Simulation summary

When MoGe (space group P6/mmm) is calculated with PET-MAD-S 1.6 (machine-learned potential), the ΔH_f is -0.06 eV atom⁻¹.
We ran HSE06@PBE on B1 lithium bromide and found that its theoretical VBM–CBM gap is 6.10 eV. In the lab, LiBr (Fm-3m) shows a band gap of 7.6 eV.
When SnSi3C2Ge2 (space group P3m1) is calculated with r²SCAN, the D(E) averaged from about 0.2 eV below to about 0.2 eV above E_F is 0.084 states/eV per atom.
When Ga2In4Se3S3 (space group Cm) is calculated with r²SCAN+D3(BJ), the effective mass of electrons is 0.25 m₀.
When AlGaSc2O6 (space group R3) is calculated with GGA-PBE (remark: doubtful), the reciprocal of the direction-averaged inverse hole effective mass is 1.321 m₀.
When a neutral Sn vacancy (site 1 of 2) in MgZnSn2O6 (space group R3) (40-atom cell, from the pure elements) is calculated with PBE+D3 (remark: doubtful: it includes the strain energy of another functional's geometry), the formation enthalpy is 9.94 eV.
We ran PBE+D3(BJ) on demicheleite-(I) (bismuth sulfide iodide) (space group Pnma) and found that its ΔH_f is -0.65 eV atom⁻¹. As measured, it has a formation enthalpy of -116.3 kJ/mol (powder, 298 K, decomposition pressure measurements).
We ran PW91 on AlGa2P3(11-20) surface (space group P3m1) (5.7 Å thick layer) (remark: doubtful: it includes the strain energy of another functional's geometry) and found that its surface energy per unit area is 0.85 J m⁻².
We ran r²SCAN on Hf3Ti2N5 (space group C2/m) (remark: doubtful: it includes the strain energy of another functional's geometry) and found that its ΔH_f is -1.89 eV atom⁻¹.
We ran HSE on titania (anatase) and found that its theoretical minimum direct band gap is 3.825 eV. Experimentally, it has a smallest direct gap of 3.98 eV (anatase, experiment quoted from earlier work).
When Bi2LiKO6 (space group R32) is calculated with r²SCAN, the volume is 13.7 Å3/atom.
We ran GGA-PBEsol on PtCrTe4(10-10) surface (space group P-3m1) (10.3 Å thick layer) and found that its average nearest-neighbour interatomic distance is 2.624 Å, its distance between the top and bottom atomic planes of the slab is 9.121 Å and its minimum atomic pair distance r_min is 2.586 Å.